C18H14MnN8O4 (P-1): theory against experiment

Volume
- calculated, r²SCAN+rVV10: 11.48 Å³/atom
- measured: 12.49 Å³/atom (298 K, diffraction)